Simulation summary

With HSE06, we obtain for tetragonal magnesium silver fluoride (MgAg2F8) [I422, #97] a volume per atom of 13.2 Å3/atom.
Calculations on Mg4Rh2PtAu [R-3m] with r2SCAN yield a formation enthalpy of -0.68 eV per atom.
With PBEsol, we obtain for B2 plutonium monotelluride an elastic modulus C12 of 42.63 GPa, an elastic modulus C44 of 39.16 GPa, a largest local magnetic moment (spin contribution) of 5.375 μB, a VRH Poisson's ratio of 0.261, a polycrystalline longitudinal sound velocity of 3.154 km s⁻¹ and a transverse sound velocity v_t of the polycrystalline aggregate of 1.794 km s⁻¹.
With PBEsol, we obtain for a two-dimensional crystal of titanium trichloride (+4% uniaxial strain along the shortest lattice vector, other dimensions fixed) a D(E) averaged from about 0.2 eV below to about 0.2 eV above E_F of 0.558 states/eV per atom, a spin polarization near E_F of 99.94 %, a largest local magnetic moment (spin contribution) of 0.831 μB, a strain energy E_s of 3.553 meV per atom and a uniaxial stress (tension positive) of 1.277 N/m.
With LDA, we obtain for tetragonal ScPt2Zn intermetallic [P4/mmm, #123] a D(E) averaged from about 0.2 eV below to about 0.2 eV above E_F of 0.274 states/eV per atom.
Calculations on hexagonal cerium fluorosulfide [P63/mmc, #194] with MS1 yield a volume per atom of 18.9 Å3/atom. As measured, CeSF (P4/nmm) has a volume of 18.58 Å³/atom (diffraction).
With r2SCAN, we obtain for tetragonal strontium barium hafnium oxide (SrBaHf2O6) [P4/mmm, #123] a volume per atom of 14.1 Å3/atom.
With CHGNet 0.3.0 (machine-learned potential), we obtain for rhombohedral gallium cobalt fluoride (GaCoF6) [R-3, #148] a volume per atom of 12.4 Å3/atom.